Calculated properties

Calculations on orthorhombic ordered ZrIn0.5Al0.5 in Cmmm with N12-SX yield a computed energy gap of 0.00 eV. With r²SCAN-L, we obtain for Sc4SiSe3 in I4/mmm a computed energy gap of 0.00 eV. Calculations on zinc blende Sn0.5Ge0.5 (+4.5% biaxial strain in the (001) plane) with DFT-HSE06 yield a strain energy of 31.94 meV per atom and a half-trace of the in-plane stress tensor (compression negative) of 3.749 GPa. In the lab, V3Rh (Pm-3n) shows a volume of 13.54 Å³/atom (diffraction). With mBEEF, we obtain for A15 V3Rh a cell volume per atom of 13.3 Å^3/atom. Calculations on tetragonal MgY2Au in P4/mmm with DFT-PBEsol yield an electronic density of states near the Fermi level (within about 0.2 eV) of 0.847 states/eV per atom, a mean carrier speed at the Fermi energy of 3.317 10⁵ m/s, a shear modulus (VRH average) of 28.43 GPa, a Hill-averaged Young's modulus of 73.53 GPa, an elastic stiffness c11 of 96.70 GPa and an elastic stiffness c12 of 57.89 GPa. With DFT-HSE06, we obtain for cubic Li2AgAl in F-43m a computed energy gap of 0.00 eV. With DFT-HSE06, we obtain for trigonal SrCoO6I in P312 (on the lattice of SrRhO6I) an average distance from each atom to its closest neighbor of 1.979 Å and a mean bond length between the Co site and its 6 nearest neighbours of 1.952 Å. With r²SCAN+SOC, we obtain for hexagonal Zr2CSb in P63/mmc an electronic density of states near the Fermi level (within about 0.2 eV) of 0.485 states/eV per atom. Calculations on tetragonal Ag4CuAl5 in P4/mmm with PET-OMat-S (machine-learned potential) yield a formation energy of -0.05 eV/atom. With DFT-r2SCAN, we obtain for NaAuH2 in R-3m a cell volume per atom of 14.3 Å^3/atom. Calculations on InAuZrCl6 in P3m1 with TM yield a cell volume per atom of 30.4 Å^3/atom. With SevenNet-l3i5 (machine-learned potential), we obtain for hexagonal PdAuO2 in P63/mmc a cell volume per atom of 14.8 Å^3/atom. Calculations on cubic Lu2Zr2O7 in Fd-3m (on the lattice of La2Zr2O7) with DFT-HSE06 yield a computed lowest direct bandgap of 4.269 eV. With PBEsol+DMFT, we obtain for tetragonal TiVNi2Si4 in P4/mmm a largest long-lived d-shell local moment in the paramagnetic state of 0.577 Bohr magnetons, a largest instantaneous d-shell moment m_inst of 1.894 Bohr magnetons and a quasi-particle mass in units of the bare band mass of 1.477. Calculations on rhombohedral CsAgF6 in R-3m (at 1.5 GPa) with DFT-PBEsol (remark: doubtful: two programs disagree under PBEsol) yield a birefringence (ne − no) of -0.055. With DFT-r2SCAN, we obtain for Zr2SnC MAX phase an electron-phonon resistivity at 300 K of 17.5 micro-ohm cm.